DFT results

EAM (force field) predicts that TiCoPt2Al2 (Amm2) (remark: doubtful: it relaxed to a cell whose proportions differ from the given one's by over 8%) has an atomic volume of 14.9 Å^3/atom. DFT (PBE) gives Li2GaAlO4 (C2/m) (+3% biaxial strain in the (001) plane) an atomic volume of 9.0 Å^3/atom. LAK predicts that gallium(III) antimonide (GaSb) has an atomic volume of 30.7 Å^3/atom. rigid-ion Morse (force field) gives SnZnMgGeO6 (R3) (at 4 GPa) an atomic volume of 10.3 Å^3/atom. DFT-LDA predicts that NbW3S8 (P-6m2) (-3% biaxial strain in the (0001) plane) has an atomic volume of 16.3 Å^3/atom. rev-vdW-DF2 gives ZrMoTe4 (P-6m2) an atomic volume of 27.8 Å^3/atom. r2SCAN meta-GGA gives Pt<sub>5</sub>InAs (P4/mmm) an atomic volume of 16.4 Å^3/atom. DFT-LDA gives L10 NiFe (P4/mmm) an atomic volume of 10.3 Å^3/atom. As measured, it has a volume of 11.49 Å³/atom (diffraction).